{"formula": "intermetallic AuBi", "sg": "P63/mmc", "xc": "HSE06 with spin-orbit coupling", "computed bandgap [eV]": 0.0}
{"formula": "Ag2 I1 N1 O3", "sg": "P212121", "xc": "r²SCAN", "G [GPa]": 8, "elastic modulus [GPa]": 22}
{"formula": "tetragonal Mo5Si3", "sg": "I4/mcm", "case": "(110) surface", "xc": "r²SCAN", "surface energy γ [J m⁻²]": 2.5}
{"formula": "MgCu2Ge2 (magnesium copper germanide)", "sg": "I4/mmm", "case": "(102) surface plane", "xc": "r²SCAN", "work function [eV]": 4.3}
{"formula": "MoPd3", "sg": "R-3m", "xc": "r²SCAN", "mass per unit volume [g/cm^3]": 11.49, "formation energy with respect to competing phases [meV atom⁻¹]": 55, "cohesive energy E_c [eV atom⁻¹]": 4.50, "electronic density of states at the Fermi level N(E_F) [per eV per atom]": 1.18}
{"formula": "Ba3InO (barium indium oxide)", "sg": "Pm-3m", "xc": "r²SCAN", "formation energy [eV atom⁻¹]": -1.4}
{"formula": "δ-NbNi3", "xc": "r²SCAN", "volume [Å^3/atom]": 12, "observed": "volume = 12.32 Å³/atom (diffraction)"}
{"formula": "Zr3N2", "sg": "Immm", "case": "no spin", "xc": "r²SCAN", "mass per unit volume [g/cm^3]": 6.84, "cohesive energy E_c [eV atom⁻¹]": 6.93, "electronic density of states at the Fermi level N(E_F) [per eV per atom]": 0.389}
{"formula": "SrSnO2 (strontium tin oxide)", "sg": "Pmmn", "xc": "HSE06", "computed direct band gap [eV]": 1.89}
{"formula": "Rb3Na2", "sg": "Fdd2", "xc": "r2SCAN+rVV10", "volume [Å^3/atom]": 67}
{"formula": "intermetallic ScMg2Ag", "sg": "F-43m", "xc": "r²SCAN", "bulk modulus [GPa]": 61}
{"formula": "SrCu2Si2 (strontium copper silicide)", "sg": "I4/mmm", "case": "(101) surface plane", "xc": "r²SCAN", "surface energy γ [J m⁻²]": 1.1}
{"formula": "Ca6ZrSe8", "sg": "Fm-3m", "xc": "r2SCAN+rVV10", "formation energy [eV atom⁻¹]": -2.2}
{"formula": "tetragonal potassium azide", "xc": "r²SCAN", "volume [Å^3/atom]": 16, "observed": "volume = 16.62 Å³/atom (diffraction)"}
{"formula": "NaBiTi2O6", "sg": "R3", "xc": "derived from HSE06, and from the study of self-trapping (r2SCAN, with the carrier's self-interaction removed), with any spin-orbit correction", "computed bandgap with any SOC correction, minus the depth of the electron polaron level [eV]": 2.94}
{"formula": "intermetallic TaNb2W2", "sg": "Cmcm", "case": "dilute-limit Tb incorporation", "xc": "r²SCAN", "terbium heat of solution [eV]": 2.08, "solution energy of Tb at the solubility limit [eV]": 2.08, "ΔV per Tb atom [Å3]": 8.6}